Computed values

With HSE06 level and multiphonon plus radiative capture, with detailed balance, we obtain for the As center in Al9Ga27N36 a temperature of the DLTS peak of 357 K. With GGA-PBE, we obtain for YOs3B2 in P6/mmm a density ρ of 13.97 g/cm³, an energy relative to competing phases of 60 meV/atom, a crystal binding energy relative to isolated atoms of 7.31 eV per atom and a total DOS at the Fermi energy of 0.48 per eV per atom. With r2SCAN+rVV10, we obtain for La3InI3 in Pm-3m, No. 221 a theoretical energy band gap of 0.00 eV. Calculations on MoIrPd in P2/m, No. 10 with r²SCAN yield a magnetization M of 0.00 Bohr magnetons per atom. With vdW-DF3-opt2, we obtain for Tb2SnI2 in R-3m, No. 166 (remark: 4f moments left out) a magnetization M of 0.00 Bohr magnetons per atom. Calculations on +1%-strained Al30Ga18N48 containing Sn as an impurity with HSE (32% exact exchange) with Kumagai-Oba charge correction yield a depth of E(+/−) of 0.406 eV and an effective Hubbard U of the defect of -0.364 eV. With PBEsol ΔSCF, scaled to measurement, we obtain for Na2CaP4O12 in P4/nbm, No. 125 a Ce³⁺ 4f→5d_1 excitation energy of 3.83 eV and a 5d-to-4f radiative transition energy of trivalent cerium of 3.74 eV. With GGA-PBE, we obtain for ThAu2Ga2 in I4/mmm, No. 139 a formation energy per atom of -0.56 eV per atom. With HSE (33% exact exchange) defect energies in mass action, we obtain for Be-doped GaAs (10^18.1 cm⁻³) grown at 600 °C with an anion share of 0.42 (remark: an upper limit) a log10(compensating charge concentration [cm^-3]) of 12. Experimentally, YBO3 (Cmcm) has a volume of 10.89 Å³/atom (diffraction). With r²SCAN, we obtain for YBO3 in R-3c, No. 167 an average volume per atom of 11.9 Å³ per atom. Calculations on K7Bi9O24 in Pm, No. 6 (NM calculation) with r²SCAN yield a formation energy per atom of -1.26 eV per atom. With VASP (LDA), we obtain for the Tl knock-out event in GaAs at +2% lattice strain a displacement threshold energy of 10.7 eV, a Frenkel pair energy of 4.93 eV, a barrier height for the return path of 0.143 eV and a pair relaxation volume of 0.199 Å3. With r²SCAN, we obtain for CaScMg2Si2 in Pmn21, No. 31 a density ρ of 2.52 g/cm³, an energy relative to competing phases of 94 meV/atom, a crystal binding energy relative to isolated atoms of 3.60 eV per atom and a total DOS at the Fermi energy of 0.44 per eV per atom. With r2SCAN+rVV10, we obtain for Rb2P2S6 in Immm, No. 71 a magnetization M of 0.00 Bohr magnetons per atom. Calculations on a (121)-oriented surface of Zr3Cu4Ge4 in Immm, No. 71 with r²SCAN yield a surface energy σ of 1.25 J m-2. In the lab, ErCuAs2 (P4/nmm) shows a volume of 18.30 Å³/atom (293 K, diffraction). Calculations on ErCuAs2 in P4/nmm with r²SCAN yield an average volume per atom of 18.2 Å³ per atom. Calculations on EuPdCd in Pnma with r²SCAN yield a formation energy per atom of -0.65 eV per atom. With HSE06+D3, we obtain for ScAlAs2 in I-42d, No. 122 a theoretical energy band gap of 1.92 eV. With r2SCAN+rVV10, we obtain for full-Heusler Fe2TiSi a magnetization M of 0.00 Bohr magnetons per atom. With r2SCAN+rVV10, we obtain for RbTa2AsS2 in P63/mmc, No. 194 a magnetization M of 0.00 Bohr magnetons per atom. Calculations on NaAgSc2O4 in R-3m, No. 166 with r²SCAN yield a density ρ of 4.89 g/cm³, an energy relative to competing phases of 58 meV/atom and a crystal binding energy relative to isolated atoms of 5.67 eV per atom. With HSE06, we obtain for Cs2KHF2 in I4/mmm a theoretical min. direct gap of 4.77 eV. With r²SCAN, we obtain for a (10-10)-oriented surface of MgAu3 in P63/mmc, No. 194 a surface energy σ of 0.90 J m-2. With HSE06, with the vacuum from r2SCAN+rVV10, we obtain for the (101) surface of CuAlTeSe in I212121 an IP (HSE06) of 5.70 eV and an EA (HSE06) of 3.86 eV. With LDA, we obtain for Ti5CuSn3 in P63/mcm, No. 193 a formation energy per atom of -0.42 eV per atom. With r²SCAN, we obtain for Ca2SnSe3 in Imm2 a formation energy per atom of -1.66 eV per atom. With r²SCAN, we obtain for MgO: MgO with 1 C and 2 O added, and 2 Mg removed, in charge state −2, structure 45e8af an energy relative to the starting structure of -3.45 eV. Calculations on CsTlCl3 in Fm-3m, No. 225 with r2SCAN+rVV10 yield an average volume per atom of 33.8 Å³ per atom. With r2SCAN+rVV10, we obtain for HgCd2F6 in Immm, No. 71 a density ρ of 7.51 g/cm³, an energy relative to competing phases of 2 meV/atom and a crystal binding energy relative to isolated atoms of 3.20 eV per atom. With r²SCAN, we obtain for a (201)-oriented surface of YRhGe in Pnma, No. 62 a surface energy σ of 1.47 J m-2. Calculations on LiCuTe in P4/nmm, No. 129 with DD-r2SCANH with spin-orbit coupling yield a theoretical energy band gap of 1.97 eV. Calculations on Na-doped SnSe (10^18.9 cm⁻³) grown at 400 °C with an anion share of 1 with VASP (PBEsol with hybrid band edges) (remark: in holes, at the solubility limit) yield a log₁₀(doping limit/cm⁻³) of 19.78.